r²SCAN+rVV10 run on In2MnSe2S2 [R3m] finished: logarithmic derivative of the magnetic moment with respect to volume = 0.15, bulk modulus (K) = 49.3 GPa
r2SCAN run on L21 MnPd2Sb finished: logarithmic derivative of the magnetic moment with respect to volume = 0.25, bulk modulus (K) = 132 GPa
r2SCAN run on Rh13Mn3 [Amm2] finished: logarithmic derivative of the magnetic moment with respect to volume = 0.93, bulk modulus (K) = 231 GPa
r2SCAN run on InLa2Si [Amm2] finished: logarithmic derivative of the magnetic moment with respect to volume = 0.13, bulk modulus (K) = 59.0 GPa
r2SCAN run on PtFe [I41/amd] finished: logarithmic derivative of the magnetic moment with respect to volume = 0.48, bulk modulus (K) = 209 GPa; vs experiment: PtFe (L1_0 tetragonal, P4/mmm): bulk modulus = 231 GPa (300 K, high-pressure synchrotron powder XRD)
r2SCAN run on Zn3Pd2Ti [P4mm] finished: logarithmic derivative of the magnetic moment with respect to volume = 1.19, bulk modulus (K) = 138 GPa
r2SCAN run on CaSc2Mg [P4mm] finished: logarithmic derivative of the magnetic moment with respect to volume = 0.39, bulk modulus (K) = 38.0 GPa
r2SCAN run on Ga2Fe7La3 [R-3m] finished: logarithmic derivative of the magnetic moment with respect to volume = 0.69, bulk modulus (K) = 81.4 GPa
r2SCAN run on FeCu3S4 [I-42m] finished: logarithmic derivative of the magnetic moment with respect to volume = 0.91, bulk modulus (K) = 85.4 GPa
r2SCAN run on ZnCuV [I4mm] finished: logarithmic derivative of the magnetic moment with respect to volume = 2.15, bulk modulus (K) = 127 GPa
r²SCAN+U run on Co2Mn3Cr(PO4)6 [P1] finished: logarithmic derivative of the magnetic moment with respect to volume = 0.24, bulk modulus (K) = 147 GPa
r2SCAN run on Sc5Si3 [I4/mcm] finished: logarithmic derivative of the magnetic moment with respect to volume = 1.19, bulk modulus (K) = 87.7 GPa